Simulation summary

Compound, Space group, lab value, Theory, Result
Sr3SiO5, P4/ncc, volume = 14.44 Å³/atom (diffraction), HSE06, cell volume per atom 15 Å3/atom
ZnMgO₂, Fd3̄m, -, r2SCAN, K_0 179 GPa
Os₂CsAs₂, I4/mmm, -, r2SCAN, K_0 57 GPa
Zr₂N₂Po, P3̄m1, -, r2SCAN+rVV10, heat of formation -1.6 eV/atom
Zn₂Rh₄KAs₂, P4/mmm, -, r2SCAN, net magnetization 0.0 μB/atom
Al₂GaInN₄, I4̄2m, -, r2SCAN, shear modulus 101 GPa; elastic modulus (E) 258 GPa
pyrochlore Nb₂Hg₂O₇, -, -, PBEsol, ρ 8.13 g/cm³; signed distance to the hull of all other phases (positive above) -5 meV per atom
Hg4CdTe5, I-4, -, r2SCAN+rVV10, cell volume per atom 35 Å3/atom
Ag₃Si₅As₆, I4̄3m, -, r2SCAN+rVV10, heat of formation 0.0 eV/atom
Sn₃Sc₂La₃, P6₃/mcm, -, r2SCAN+rVV10, maximum atomic magnetic moment μ_max 0.41 Bohr magnetons; μ_0M 0.14 T; absolute value of the spin polarization at E_F 46 %
Ti₇S₈, Amm2, -, PBEsol, elastic modulus (E) 210 GPa
MgB₂O₄, I4̄, -, HSE06, computed direct band gap 8.89 eV; ρ 3.16 g/cm³; signed distance to the hull of all other phases (positive above) 48 meV per atom
Al₅Ga₃Sb₈, P4̄, -, r2SCAN+rVV10, net magnetization 0.0 μB/atom
VWIn, P4/nmm, -, r2SCAN, heat of formation 0.1 eV/atom
Cd₄Te₃Se, Pmm2, -, r2SCAN+rVV10, heat of formation -0.6 eV/atom
HfBa₂O₄, I4/mmm, -, DD-RSH-CAM with spin-orbit coupling, computed E_g^dir − E_g (DD-RSH-CAM) 0.13 eV